Computed values

At the vdW-DF3-opt2 level, HfO2 (Pa-3) shows a theoretical energy band gap of 3.86 eV. As measured, HfO2 (monoclinic, P21/c) has a band gap of 5.8 eV.
At the evGW@r²SCAN level, Ba4SrAu2S4O4 (Immm) shows a theoretical energy band gap of 2.58 eV.
At the LDA level, orthorhombic Mg₂ZnO₃ (No. 71) (sheared by +3.6% between the [010] and [100] axes) shows a theoretical energy band gap of 3.09 eV.
At the LDA level, cubic Li₄Ta₃NbO₁₂ (No. 229) shows a theoretical energy band gap of 2.04 eV. When LiNb0.25Ta0.75O3 (alloy, R3c) is measured, the band gap is 4.18 eV (diffuse reflectance).
At the HISS+SOC level, tetragonal KTaF₆ (No. 132) shows a theoretical energy band gap of 9.60 eV.
According to HSE06+D3(BJ), ZrSSe (R-3m) (on the lattice of PtSSe) has a theoretical energy band gap of 0.00 eV. In experiments on ZrSSe (P-3m1), the band gap is 1.46 eV (single crystal, n-type, approximate).
At the BLYP level, triclinic TiAgF₆ (No. 2) (+1.5% equibiaxial strain in (001)) shows a theoretical energy band gap of 0.21 eV.
According to HSE06, trigonal KGaPH (No. 156) has a theoretical energy band gap of 2.74 eV.